First-principles data

We ran r2SCAN+rVV10 on GaHfSc2Se6 [C2/m, #12] and found that its bulk modulus is 30 GPa.
We ran DFT (r2SCAN) on Mn6ScSn7 [R3m, #160] and found that its bulk modulus is 57 GPa.
We ran DFT (r2SCAN) on InGa15As16 [P3m1] and found that its bulk modulus is 71 GPa.
When AgS2Sc [Pnma, #62] is calculated with DFT (r2SCAN), the bulk modulus is 67 GPa.
When HfLu2S5 [P-1, #2] is calculated with r2SCAN+D4, the bulk modulus is 37 GPa.
We ran r2SCAN+D4 on Bi6Cl6MoO9 [C2/m, #12] and found that its bulk modulus is 53 GPa.
When Li2MgB4C4 [C2/m] is calculated with r2SCAN+rVV10, the bulk modulus is 163 GPa.
We ran DFT (r2SCAN) on HfMo2O8 [Pmn21] and found that its bulk modulus is 60 GPa.
When H2LaOsSi [P63/mmc, #194] is calculated with DFT-PBEsol, the bulk modulus is 124 GPa.
Experimentally, Mg2TiO4 (cubic inverse spinel, Fd-3m) has a bulk modulus of 148 GPa (powder, 300 K, high-pressure XRD). We ran r2SCAN+U on tetragonal magnesium orthotitanate and found that its bulk modulus is 160 GPa.
When Ti15VSi8 [P-3m1] is calculated with DFT (r2SCAN), the bulk modulus is 151 GPa.
We ran DFT (r2SCAN) on BMg3Pt5 [P-62m, #189] and found that its bulk modulus is 160 GPa.
When Ba4K2Ni5O18Te [P-3m1, #164] is calculated with r2SCAN+U, the bulk modulus is 80 GPa.
We ran DFT (r2SCAN) on Ni3Pt8Be [P-3m1] and found that its bulk modulus is 231 GPa.
When C2PaZr [R-3m, #166] is calculated with DFT (r2SCAN), the bulk modulus is 208 GPa.
When Fe9Ge2As [P63/mmc] is calculated with DFT (r2SCAN), the bulk modulus is 136 GPa.
When GdNaO2 [R-3m, #166] is calculated with DFT (r2SCAN), the bulk modulus is 85 GPa.
When Ba3O5 [I4mm, #107] is calculated with DFT (r2SCAN), the bulk modulus is 66 GPa.
We ran DFT (r2SCAN) on As4C6HfMgNb7 [Pm, #6] and found that its bulk modulus is 142 GPa.
When Ag2Ga9Sr3 [Immm, #71] is calculated with DFT (r2SCAN), the bulk modulus is 57 GPa.
We ran DFT (r2SCAN) on CaLa3Co4Al8 [Cmcm] and found that its bulk modulus is 71 GPa.
We ran DFT (r2SCAN) on AlC2Pa [P3m1, #156] and found that its bulk modulus is 166 GPa.
We ran DFT (r2SCAN) on Ca5Mg4Si4 [I4/m] and found that its bulk modulus is 47 GPa.
We ran r2SCAN+rVV10 on AgAl5S8 [P-42m, #111] and found that its bulk modulus is 46 GPa.